## monoclinic ZrSnSe₂Te₂ (P2/m)
LAK results
D(E) averaged from about 0.2 eV below to about 0.2 eV above E_F: 0.255 states/eV per atom

## monoclinic Cs₂Ag₂ZrSe₄ (C2)
revTPSS results
computed band gap: 0.28 eV

## tetragonal Sc₃Rh₂Pt (P4/mmm)
PBEsol+DMFT results
maximum dynamically screened moment of a d shell in the paramagnetic state: 0.041 μB
maximum instantaneous local moment of a d shell: 1.177 μB
QP mass enhancement: 1.042

## orthorhombic AuNi₄In (Cmmm)
PET-OMat-S (machine-learned potential) results
arithmetic mean of the Voigt and Reuss shear moduli: 41.00 GPa
VRH-averaged elastic modulus E: 113.2 GPa
Poisson's ratio (Voigt–Reuss–Hill average): 0.381
v_L (polycrystal): 4.349 km/s
speed of sound (shear waves, polycrystal): 1.908 km/s
elastic-constant Debye temperature T_D: 269.8 K

## tetragonal NaNi₂AlSe₄ (I4̄2m)
vdW-DF results
D(E) averaged from about 0.2 eV below to about 0.2 eV above E_F: 0.544 states/eV per atom

## TiNb5Ga2C2 (Amm2)
MACE-MPA-0 (machine-learned potential) results
arithmetic mean of the Voigt and Reuss shear moduli: 78.94 GPa
VRH-averaged elastic modulus E: 207.6 GPa
Poisson's ratio (Voigt–Reuss–Hill average): 0.315
v_L (polycrystal): 6.165 km/s
speed of sound (shear waves, polycrystal): 3.206 km/s
elastic-constant Debye temperature T_D: 436.9 K

## orthorhombic Li₃SbTe₄ (Cmmm)
r2SCAN-L results
D(E) averaged from about 0.2 eV below to about 0.2 eV above E_F: 0.225 states/eV per atom

## orthorhombic Pt₃B₂ (Imma)
PET-OMat-S (machine-learned potential) results
remark: without LO-TO splitting
ω_max(Γ): 579 1/cm

## MnRh3Al2 (P4/mmm)
DFT (PBEsol) results
remark: not the ground state; doubtful
E_MAE (easy axis > 0): 0.020 meV per atom
volumetric magnetocrystalline anisotropy K_mc (positive for easy axis, negative for easy plane): 0.240 MJ/m³

## hexagonal YAuPb (P6₃/mmc)
HSE06 hybrid DFT results
remark: without LO-TO splitting
ω_max(Γ): 176 1/cm

## monoclinic SrYLuF₈ (C2/m)
r2SCAN meta-GGA results
atomic volume: 12.9 A^3/atom

## monoclinic Sc₅Co (C2/m)
PET-OMat-S (machine-learned potential) results
atomic volume: 21.6 A^3/atom

## zincblende InP
optB86b-vdW results
atomic volume: 25.9 A^3/atom
experiment: volume 25.27 Å³/atom (diffraction)

## rhombohedral In₄BPSb₄ (R3m)
r2SCAN meta-GGA results
ΔH_f: 0.18 eV per atom

## rhombohedral HgZn₄S₂Se₃ (R3m)
DFT (PBEsol) results
average electron effective mass: 0.08 m_0

## tetragonal CaSnO₃ (P4/mbm), constrained to the CaZrO₃ lattice
TASK results
average electron effective mass: 0.32 m_0

## trigonal TaSn₃S₅Te₃ (P3m1)
r2SCAN+D3(BJ) results
D(E) averaged from about 0.4 eV below to about 0.4 eV above E_F: 0.548 states/eV per atom

## ScAlCl₆, two-dimensional structure, biaxially strained in plane by +1.5%
r2SCAN meta-GGA results
electron affinity: 4.16 eV

## tetragonal ScTiNi₂ (P4/mmm)
LDA (VWN) results
D(E) averaged from about 0.2 eV below to about 0.2 eV above E_F: 1.047 states/eV per atom
Fermi velocity averaged over the Fermi surface: 3.167 10⁵ m/s

## orthorhombic PbVS₃ (Cmc2₁), moments aligned ferromagnetically
DFT-LDA results
magnetization M: 0.19 μB per atom

## monoclinic CdPb₂SnTe₃S (Pm)
r2SCAN meta-GGA results
computed band gap: 0.00 eV

## rocksalt SrO (Fm3̄m)
DFT (PBEsol) results
orientationally averaged effective hole mass (harmonic average): 0.819 m_0
arithmetic mean of the Voigt and Reuss shear moduli: 59.71 GPa
VRH-averaged elastic modulus E: 147.9 GPa
elastic stiffness constant C11: 184.7 GPa
elastic stiffness constant C12: 48.95 GPa
experiment: shear modulus 58.7 GPa, Young's modulus 143 GPa (cubic, polycrystal, 293 K, isotropic average from single-crystal data), C11 173 GPa (NaCl type, single crystal, 298 K, adiabatic), C12 45 GPa (NaCl type, single crystal, 298 K, adiabatic)

## orthorhombic HfZr₃Mo₂Si₄ (Amm2), +2% biaxial strain in (001), no Poisson relaxation
HSE12 results
computed band gap: 0.00 eV

## Co4In3Ni3 (P3m1)
HSE06 hybrid DFT results
remark: doubtful: it relaxed to a cell whose proportions differ from the given one's by over 8%
D(E) averaged from about 0.2 eV below to about 0.2 eV above E_F: 0.284 states/eV per atom
spin polarization P close to the Fermi level: -5.10 %
largest atomic spin magnetic moment: 2.307 μB

## orthorhombic SrLuF₅ (Immm)
DFT (PBEsol) results
atomic volume: 19.0 A^3/atom

## Ta2Fe3Ni (R-3m), spins parallel
SOGGA results
atomic volume: 12.4 A^3/atom

## monoclinic HfZrGa₂ (C2)
BEEF-vdW results
D(E) averaged from about 0.4 eV below to about 0.4 eV above E_F: 0.608 states/eV per atom

## orthorhombic PbNb₆O₁₆ (Amm2)
TASK results
computed minimum direct band gap: 3.214 eV

## tetragonal Li₂MgCdSb₂ (P4̄m2)
DFT (PBEsol) results
average electron effective mass: 0.11 m_0

## orthorhombic Pt₃Ir₂Al (Cmmm)
SevenNet-0 (machine-learned potential) results
remark: without LO-TO splitting
ω_max(Γ): 286 1/cm

## hexagonal TiCrB₄ (P6/mmm)
PET-OMat-S (machine-learned potential) results
atomic volume: 8.1 A^3/atom

## tetragonal Nb₄CrMn₃ (P4/mmm)
PET-OMat-S (machine-learned potential) results
atomic volume: 14.6 A^3/atom